Compound, Symmetry, System, Method, Remark, Result, experimental value
Al4NAs2P, R3m, -, HSE12s, -, mean atomic volume 19 A^3/atom, -
Nb2Ag, I4/mcm, -, PET-OMat-S (machine-learned potential), -, mean atomic volume 19 A^3/atom, -
NH4I, Imm2, -, mBEEF, -, mean atomic volume 16 A^3/atom, -
Zn2STe, "P3m1, #156", -, r2SCAN, -, a 4.074 Å; lattice parameter c 19.98 Å; density ρ 5.038 g/cm^3; average nearest-neighbor distance ⟨dNN⟩ 2.428 Å, -
KIBr2, R-3m, -, r2SCAN, -, "one-third of the trace of the high-frequency dielectric tensor 3.604; n_avg (long-wavelength limit, mean over directions) 1.898; refractive index difference ne − no 0.645", -
CsCuAlF6, C2, on the lattice of CsAgAlF6, PBEsol+D3, -, theoretical energy gap 0.5 eV, -
NiNbTa, "Fmmm, #69", -, PBEsol, -, "density of states within about 0.2 eV of the Fermi energy 1.082 states/eV per atom; modulus of rigidity (Hill average) 76.70 GPa; E_VRH 206.3 GPa; Drude ħω_p (rms average over x, y and z) 3.991 eV; mean ρ0 × λ over crystal directions 9.064 10⁻¹⁶ Ω m²; Poisson's ratio (Voigt–Reuss–Hill average) 0.344", -
VF5, "P4/n, #85", at p = 1.5 GPa, GW (G0W0 from PBEsol), -, theoretical direct band gap 7.411 eV, -
CuCeGe, "P6_3/mmc, #194", -, GAM, doubtful: it relaxed to a cell whose proportions differ from the given one's by over 8%, mean atomic volume 21 A^3/atom, volume 21.28 Å³/atom (diffraction)
Cu2AgFrSe2, "C2/m, #12", +2% equibiaxial strain in (010), PBEsol, -, mean atomic volume 32 A^3/atom, -
CoRuY4, "I422, #97", -, PET-OMat-S (machine-learned potential), -, mean atomic volume 24 A^3/atom, -
Mg2Sn2Se3Te, Cm, -2% biaxial strain in the (100) plane, r2SCAN, -, mean atomic volume 25 A^3/atom, -
PbZrSrO5, "P-1, #2", same cell size and shape as CaZrPbO5, HISS+SOC, -, theoretical direct band gap 3.827 eV, -
Mo5V3, "P4/mmm, #123", at p = 4 GPa, PET-OMat-S (machine-learned potential), -, mean atomic volume 15 A^3/atom, -
InTaO4, I41md, -, r2SCAN, -, min. optical phonon freq. at Γ (imag. as negative) 77.14 cm⁻¹; average lattice thermal conductivity at 300 K 9.987 W/mK; κL perpendicular to c at 300 K 9.354 W/mK; c-axis lattice thermal conductivity at 300 K 11.25 W/mK; average lattice thermal conductivity of the isotopically pure crystal at 300 K 9.992 W/mK, -
HfSSe, "P3m1, #156", -2% equibiaxial strain in (0001), PET-OMAD-S+D3(BJ) (machine-learned potential), -, min. optical phonon freq. at Γ (imag. as negative) 22.16 cm⁻¹, -
Al3PAsSb, C2221, -, HSE06, doubtful, average electron effective mass 0.31 m_e, -
FeRuZrGe, "F-43m, #216", -, HSE06, doubtful, average electron effective mass 1.24 m_e, -
InGaS3, "Cmc2_1, #36", -, r2SCAN+rVV10, doubtful: it includes the strain energy of another functional's geometry, formation energy from the elements -0.9 eV atom⁻¹, -
LiGaSSe, I212121, "-3% biaxial strain in the (010) plane, other dimensions held", HSE06, -, average nearest-neighbor distance ⟨dNN⟩ 2.326 Å; longest Ga bond length in the first coordination shell 2.380 Å, -
Zn2Ru2NbHf3, "I4mm, #107", -, PBEsol, -, "polycrystalline P-wave velocity 4.478 km s⁻¹; speed of sound (shear waves, polycrystal) 2.144 km s⁻¹; Debye characteristic temperature from elastic data 281.3 K", -
Ta4W, R-3m, "-4.5% uniaxial strain along [11-20], other dimensions held", r2SCAN, -, average nearest-neighbor distance ⟨dNN⟩ 2.725 Å; distance from tantalum to the closest atom in its first coordination shell 2.709 Å; longest Ta bond length in the first coordination shell 3.263 Å, -
Mo4W5, "I4/mmm, #139", "(100) in-plane biaxial strain of -3%, no out-of-plane cell relaxation", r2SCAN, without LO-TO splitting, highest-frequency Γ mode without LO–TO splitting 283 cm⁻¹, -
TaMo5, P2/m, -, WC, -, mean atomic volume 16 A^3/atom, -